hexagonal WMoN₂I₂ (P-6m2), under an applied pressure of 5 GPa | r2SCAN+rVV10 | density of states within about 0.2 eV of the Fermi level: 0.422 states/eV per atom
trigonal Zr₂S₃Se (P3m1) | PBE+rVV10L | theoretical band gap: 0.45 eV
B2 TiFe, (001) in-plane biaxial strain of +2.4% | PBEsol (remark: doubtful) | density of states within about 0.2 eV of the Fermi level: 0.321 states/eV per atom
tetragonal Ba₂YCu₃O₈ (P4/mmm), under an applied pressure of 4 GPa | PBEsol | theoretical band gap: 0.00 eV
trigonal B₂AsSb (P3m1), biaxially strained by -2.4% in the (0001) plane, cell otherwise fixed | PET-OMAD-S (machine-learned potential) | energy relative to the unstrained cell: 16.53 meV/atom | mean in-plane stress, positive in tension: -7.586 GPa
zirconium ditelluride (ZrTe₂), two-dimensional (2D) nanosheet, in-plane ε_xx = ε_yy = +6% | LDA | lowest optical phonon at the zone centre (negative if imaginary): 101.7 cm⁻¹
HfZrW2Mo2 (Imm2) | vdW-DF-C09 | lowest optical phonon at the zone centre (negative if imaginary): 131.5 cm⁻¹
tetragonal Cu₂HgSiSe₄ (I-4), under an applied pressure of 1 GPa | PBEsol | volume: 21.8 Å³/atom
orthorhombic Al₃GaSb₂As₂ (Cmm2), (001) in-plane biaxial strain of +2.4% | PBE | hole mass (harmonic mean over directions): 0.116 m_e
trigonal magnesium antimonide, constrained to the Mg₃Bi₂ lattice | PBEsol | shear modulus (Hill average): 12.30 GPa | Young's modulus (Hill average): 32.92 GPa | elastic constant C11: 61.86 GPa | elastic constant C12: 28.90 GPa | elastic constant C13: 14.98 GPa | elastic constant C33: 65.26 GPa; vs measured: unstrained Mg3Sb2 (P-3m1): shear modulus = 15.7 GPa (resonant ultrasound spectroscopy), Young's modulus = 41 GPa (approximate value)
Mo4SSe5Te2 (Pm), -1.5% uniaxial strain along [010] | PBE+D3(BJ) | volume: 20.2 Å³/atom
IrCo2Pt (C2/m) | PET-OMat-S (machine-learned potential) | lowest optical phonon at the zone centre (negative if imaginary): 110.9 cm⁻¹